Simulation summary

Task: estimate the DFT (PBEsol) result for InGaPAs in Pm.
Answer: volume 23.9 Å³/atom

Task: estimate the DFT (PBEsol) result for NaYF4 in P4/mmm.
Answer: formation energy -3.72 eV/atom
In the lab, NaYF4 (alloy, P-6) shows a formation enthalpy of -3.992 eV/atom (298 K, oxide melt solution calorimetry).

Task: estimate the DFT (PBEsol) result for MgCd2S2Se in Imm2.
Answer: elastic Debye temperature 224.7 K

Q: What does r2SCAN meta-GGA give for PbB2HfSe6 in R-3?
A: The lowest optical phonon at the zone centre (negative if imaginary) is 26.66 cm⁻¹.

Task: estimate the DFT-LDA result for Pb4HgS5 in R-3m (remark: doubtful).
Answer: mean electron effective mass 0.16 m_e

Q: What does r2SCAN meta-GGA give for TaSbO in P21/c?
A: The volume is 17.8 Å³/atom.

Q: What does HSE06 hybrid DFT give for CoNiW2Sb4 in P-3m1?
A: The calculated band gap is 0.00 eV.

Task: estimate the SevenNet-0 (machine-learned potential) result for In5NP4 in R3m (remark: without LO-TO splitting).
Answer: highest zone-center phonon frequency 449 cm-1

Q: What does PBE0 give for LiAgSc2Te4 in I-4?
A: The calculated smallest direct gap is 3.353 eV.

Q: What does vdW-DF2 give for Sn5PbSi4Ge2 in P1 (remark: doubtful: it includes the strain energy of another functional's geometry)?
A: The formation energy is 0.22 eV/atom.

Task: estimate the WC result for Au2In2Sb in P-3m1.
Answer: calculated band gap 0.00 eV

Task: estimate the DFT-LDA result for As4Se3 in R-3m (remark: doubtful: it relaxed to a cell whose proportions differ from the given one's by over 8%).
Answer: volume 21.2 Å³/atom